## InB3P2Sb2 [Cmm2, no. 35]
optPBE-vdW results
remark: doubtful: it includes the strain energy of another functional's geometry
ΔEf: 0.33 eV/atom

## KSe [P63/mmc]
HSE06 results
remark: without LO-TO splitting
highest Γ-point phonon frequency: 266 1/cm

## intermetallic ZrTi2W [P4/mmm, no. 123]
EAM (force field) results
volume per atom: 17.9 A^3/atom

## magnesite (MgCO3), uniaxial [1-100] strain of -3%
r2SCAN results
min. optical phonon freq. at Γ (imag. as negative): 219.6 1/cm
average lattice thermal conductivity at 300 K: 18.89 W m⁻¹ K⁻¹
lattice thermal conductivity perpendicular to the c axis at 300 K: 19.09 W m⁻¹ K⁻¹
κL along the c axis at 300 K: 18.50 W m⁻¹ K⁻¹
lattice thermal conductivity (κxx + κyy + κzz)/3 at 300 K with one isotope per element: 19.33 W m⁻¹ K⁻¹
observed: MgCO3 (R-3c): thermal conductivity 7.95 W/(m K) (polycrystal, 99% dense, 308 K, measured on a machined disk); unstrained MgCO3 (magnesite, R-3c): thermal conductivity 5.83 W/(m K) (polycrystal, 298 K, average over crystal orientations), thermal conductivity 5.82 W/(m K) (298 K, natural)

## yttrium gallium fluoride (YGaF6) [Fm-3m, no. 225]
r2SCAN results
unit-cell parameter a: 8.111 Å
mass density: 3.393 g/cm^3
average nearest-neighbor distance: 1.921 Å

## barium molybdenum oxide (Ba3MoO6) [C2/m, no. 12]
PBEsol results
unit-cell parameter a: 10.39 Å
length of lattice vector b: 6.035 Å
lattice parameter c: 6.266 Å
mass density: 6.093 g/cm^3
average nearest-neighbor distance: 2.133 Å
conventional unit cell angle β: 123.1 degrees

## ordered Mg0.5Hg0.5Te [P-4m2, no. 115]
B3LYP+SOC results
volume per atom: 36.0 A^3/atom

## GdAsO4 [I41/amd], +3.38% shear strain between [110] and [001]
PBE0 results
magnetization M: 1.17 μ_B/atom

## In7N2P4As [R3m, no. 160], uniaxial [11-20] strain of -2.25%
HSE06 results
calculated energy band gap: 0.26 eV

## Sr2AlFeO6 [Fm-3m]
BEEF-vdW results
remark: not the ground state
magnetization M: 0.31 μ_B/atom

## Sr2CuRuFe2Si4 [C222, no. 21]
MACE-MPA-0 (machine-learned potential) results
remark: without LO-TO splitting
highest Γ-point phonon frequency: 339 1/cm

## BeIn2SiN4 [I-42m, no. 121]
MS2 results
volume per atom: 11.6 A^3/atom

## AlB2N3 [P63mc, no. 186], under 4 GPa pressure
PBEsol results
calculated energy band gap: 3.58 eV

## V4C2AsP3 [Pm]
PBEsol+DMFT results
long-time d-shell moment in the paramagnet (maximum over sites): 0.113 μB
largest instantaneous d-shell magnetic moment: 1.774 μB
quasiparticle mass enhancement: 1.138

## Zr8AgAuIn2 [C2/m], +2% biaxial strain in the (001) plane
HSE06 results
density of states within about 0.4 eV of the Fermi energy: 0.781 states/eV per atom
mean biaxial stress (tension positive): 0.871 GPa

## Cs3PS3 [R3m]
PET-MAD-S 1.6+D3(BJ) (machine-learned potential) results
ΔEf: -1.20 eV/atom

## intermetallic HfTi2Li3 [P4/mmm, no. 123]
N12-SX results
magnetization M: 0.36 μ_B/atom

## strontium aluminum oxide (SrAl2O4) [P6322, no. 182], using the BaAl2O4 cell parameters
HSE06 results
remark: without LO-TO splitting
highest Γ-point phonon frequency: 972 1/cm

## barium strontium bromide (Ba2SrBr6) [P-62m, no. 189]
PET-MAD-S 1.6 (machine-learned potential) results
volume per atom: 32.6 A^3/atom

## Al2CO [I-42d], +2% uniaxial strain along [100]
r2SCAN results
remark: without LO-TO splitting
highest Γ-point phonon frequency: 824 1/cm

## L12 VCo3
HSEsol results
density of states within about 0.2 eV of the Fermi energy: 0.302 states/eV per atom
Fermi velocity averaged over the Fermi surface: 4.717 10⁵ m/s

## K2SeS [P63mc]
AM05 results
electron band mass: 0.53 m_0

## intermetallic CdAl5 [P-1, no. 2]
PBEsol results
remark: without LO-TO splitting
highest Γ-point phonon frequency: 299 1/cm

## CuAl2-type Ta2Ni [I4/mcm], +2% biaxial strain in the (100) plane, other dimensions held
r2SCAN results
min. optical phonon freq. at Γ (imag. as negative): 76.52 1/cm